ordered Sb₂S₁.₅Se₁.₅ in Pm, uniaxial [010] strain of +1% by r2SCAN+D3(BJ) -> maximum distance from S to its first-shell neighbors 2.701 angstrom
CdO (cadmium oxide) in Fm3̄m by PBE -> density of states within about 0.2 eV of the Fermi energy 0.045 states/eV per atom, isotropic shear modulus μ (Hill approximation) 44.98 GPa, isotropic Young's modulus in the Voigt–Reuss–Hill (VRH) scheme 120.7 GPa, elastic stiffness c11 183.9 GPa, elastic stiffness c12 98.25 GPa, elastic stiffness c44 46.49 GPa
SiSn in P63mc, at 2 GPa by PBEsol -> V/N 26.1 Å³ per atom
Ca₂VPtO₆ (calcium vanadium platinum oxide) in C2/m by PBEsol -> V/N 10.9 Å³ per atom
Ti3Co3Ge2Si in P-62m by MACE-MPA-0 (machine-learned potential) -> wavenumber of the lowest-lying optical phonon at the Brillouin zone centre (negative if imaginary) 80.92 cm⁻¹
Ge3HfO8 in C2/m by LDA+U -> electron effective mass 0.29 m_0
PtNiGeSi in P4mm, +3% biaxial strain in the (010) plane by PET-OMat-S (machine-learned potential) -> E_strained − E_unstrained 11.05 meV atom⁻¹, average in-plane stress (σ_xx + σ_yy)/2 (tensile > 0) 3.845 GPa
Hf₃VO₈ (hafnium vanadium oxide) in C2/m, uniaxial [010] strain of +3% by HSE03 -> maximum spin magnetic moment on a single atom 0.824 μ_B
SnCSi₂O₈ in C2 by PBEsol0 -> calculated band gap 5.45 eV
intermetallic Ni₂SnBi in P6̄m2 by LDA -> density of states within about 0.4 eV of the Fermi energy 0.558 states/eV per atom
VCuO4 in Imma by r2SCAN -> maximum distance from V to its first-shell neighbors 1.674 angstrom
intermetallic FePd in R3̄m, biaxially strained by -3% in the (0001) plane by PBEsol -> density of states within about 0.2 eV of the Fermi energy 0.719 states/eV per atom, average Fermi velocity 4.484 10⁵ m/s, spin polarization ratio near the Fermi energy -54.53 %, maximum spin magnetic moment on a single atom 2.765 μ_B, E_strained − E_unstrained 30.56 meV atom⁻¹, average in-plane stress (σ_xx + σ_yy)/2 (tensile > 0) -13.34 GPa [experimental value: unstrained FePd (CuAuI type, P4/mmm): ordered moment = 2.85 μB (for Fe)]
MgTaNbO₆ (magnesium tantalum niobium oxide) in P4̄2₁m, uniaxial [001] strain of -0.8% by PBEsol -> E_strained − E_unstrained 0.735 meV atom⁻¹, uniaxial normal stress (compression negative) -2.567 GPa
MgZn₂O₃ (magnesium zinc oxide) in P3m1 by PBEsol -> E_form -1.89 eV per atom
monoclinic Cr₃Se₄ in C2/m, uniaxial [010] strain of +1.6% by PBE -> density of states within about 0.2 eV of the Fermi energy 0.330 states/eV per atom, spin polarization ratio near the Fermi energy 85.15 %, maximum spin magnetic moment on a single atom 3.383 μ_B, E_strained − E_unstrained 1.361 meV atom⁻¹, uniaxial normal stress (compression negative) 1.415 GPa [experimental value: unstrained Cr3Se4 (C2/m): ordered moment = 3 μB (for Cr, 4.2 K, Cr II site)]
CsCdAs₃O₆ in R3 by PBE0@PBE -> calculated minimum vertical band gap 4.709 eV
Pb₂YNbO₆ (lead yttrium niobium oxide) in Fm3̄m by LDA -> E_form -2.52 eV per atom
TiNiGePb in Pmn2₁ by LDA -> density of states within about 0.2 eV of the Fermi energy 0.417 states/eV per atom
PtPdGeSi in Pmn2₁ by r2SCAN+rVV10 -> N(E_F) 0.268 states/eV per atom
Ni3Pb2S2 in R-3m, +1.5% biaxial strain in the (0001) plane by PBE -> V/N 18.6 Å³ per atom [experimental value: unstrained Ni3Pb2S2 (R-3m): volume = 17.51 Å³/atom (diffraction)]
AgInSe₂ (silver indium selenide) in P3m1 by RPBE -> V/N 31.1 Å³ per atom [experimental value: AgInSe2 (I-42d): volume = 27.27 Å³/atom (diffraction)]
CrNbO₄ (chromium niobium oxide) in Cmmm, antiferromagnetic order between adjacent (110) planes by PBE -> calculated density 5.259 g/cm³, avg. NN distance r_NN 1.994 angstrom
WMoS4, sheet, +6% uniaxial strain in its plane, at right angles to a shortest lattice vector by PET-OMat-S (machine-learned potential) -> wavenumber of the lowest-lying optical phonon at the Brillouin zone centre (negative if imaginary) 135.9 cm⁻¹
intermetallic Al₂Pt in P4/mmm by SCAN -> density of states within about 0.2 eV of the Fermi energy 0.394 states/eV per atom, average Fermi velocity 8.501 10⁵ m/s